DFT results

rhombohedral bismuth iron oxide (R3c, #161), under +2.25% shear between [1-100] and [0001] | PBEsol (remark: doubtful) | mean electron mass 4.63 electron masses
C52H32N6 (P-1, #2) | rVV10 (remark: doubtful) | lattice constant a 8.270 Å [experiment: a = 8.654, b = 8.868, c = 14.316 Å (single crystal, 295 K, single-crystal X-ray diffraction, on the paper's own axes)]
Ta2Ir5RuAl4 (I4/mmm) | PBEsol | lowest optical phonon at the zone centre (negative if imaginary) 92.91 cm⁻¹
Cr6O (P-31m, #162) | LDA (remark: doubtful: it includes the strain energy of another functional's geometry) | energy of formation -0.24 eV per atom
ordered Ga0.75Al0.25Te0.25Se0.75 (P3m1, #156), external pressure of 1 GPa | rev-vdW-DF2 | volume 25.6 Å³ per atom
Mo4IrRhCu2 (P4/mmm, #123) | PET-OMat-S (machine-learned potential) (remark: without LO-TO splitting) | top optical phonon 220 cm⁻¹
RuPt2AgAl4 (Pmmm, #47) | r2SCAN | density of states within about 0.2 eV of the Fermi level 0.286 states/eV per atom
TaCo6Ti5 (Cmmm, #65) | r2SCAN (remark: doubtful) | net moment 0.53 μB per atom
Cd2Be3Te5 (I-4m2, #119) | PBEsol | mean electron mass 0.22 electron masses
Li2RhGa (F-43m, #216), -1.2% (001) biaxial strain | N12 | lowest optical phonon at the zone centre (negative if imaginary) 198.7 cm⁻¹
La3Au2 (I4/mmm, #139) | PBEsol | density of states within about 0.2 eV of the Fermi level 0.933 states/eV per atom
Ni5InP (P4/mmm, #123) | SevenNet-l3i5 (machine-learned potential) | elastic constant C44 53.46 GPa | Poisson's ratio (Hill average) 0.354 | longitudinal speed of sound in a polycrystal 5.348 km/s | transverse speed of sound in a polycrystal 2.544 km/s | elastic Debye temperature 367.5 K